Computed values

RPBE predicts that GaN (gallium nitride) has an elastic modulus C33 of 337 GPa, an elastic modulus C44 of 87.0 GPa and an elastic modulus C66 of 102 GPa. In experiments on it, the C33 is 398 GPa (single crystal, 300 K), the C44 is 105 GPa (wurtzite, single crystal, bulk) and the C66 is 123 GPa.
r2SCAN meta-GGA gives L10 AlTi a formation enthalpy of -0.4 eV/atom. As measured, it has a formation enthalpy of -72.7 kJ/mol.
r²SCAN+D3 predicts that monoclinic SmNaP2S6 in P2_1/c, #14 has a mean atomic volume of 22 Å³ per atom. In the lab, it shows a volume of 21.80 Å³/atom (diffraction).
DD-RSH-CAM with spin-orbit coupling gives monoclinic ordered Ba0.6Sr0.4TiO3 in C2/m, #12 (r2SCAN-optimized structure) a calculated E_gap of 4.1 eV. Experimentally, Ba0.6Sr0.4TiO3 (alloy, Pm-3m) has an optical gap of 3.1 eV (ceramic, UV-vis absorption).
HSE06+D3 predicts that B1 KF has a calculated smallest valence-to-conduction band separation at the same k-point of 8.43 eV. Experiment gives it a band gap of 10.7 eV (rocksalt).
G₀W₀@HSE06 predicts that monoclinic In2Li2SiSe6 in Cc, #9 (geometry optimized at the r²SCAN+rVV10 level) has a calculated smallest valence-to-conduction band separation at the same k-point of 3.19 eV. Experimentally, it has an optical gap of 2.54 eV (at an unstated temperature).
HLE17 gives stannite Cu2CdSnSe4 in I-42m (on the r2SCAN structure) a calculated smallest valence-to-conduction band separation at the same k-point of 0.16 eV. Measurements on it find a band gap of 0.96 eV (tetragonal).
B3LYP gives monoclinic Bi3O4Cl in C2/c, #15 (r2SCAN-optimized structure) a calculated E_gap of 4.0 eV. In the lab, it shows an optical gap of 2.79 eV (at an unstated temperature, on a powder).
HSE06+D3 gives C15 Zn2Hf a length of lattice vector a of 7.230 Å. As measured, it has a = 7.32 Å (diffraction).
BLYP gives CuN3 in I41/a a calculated smallest valence-to-conduction band separation at the same k-point of 2.90 eV. When it is measured, the band gap is 4.17 eV.
vdW-DF-cx predicts that Tl3VS4 in I-43m has a formation enthalpy of -0.6 eV/atom.
DFT (PBE) gives orthorhombic Cr3C2 (chromium carbide) in Pnma, #62 a formation enthalpy of -0.1 eV/atom. Measurements on Cr3C2 (Pnma) find a formation enthalpy of -85.4 kJ/mol (298 K).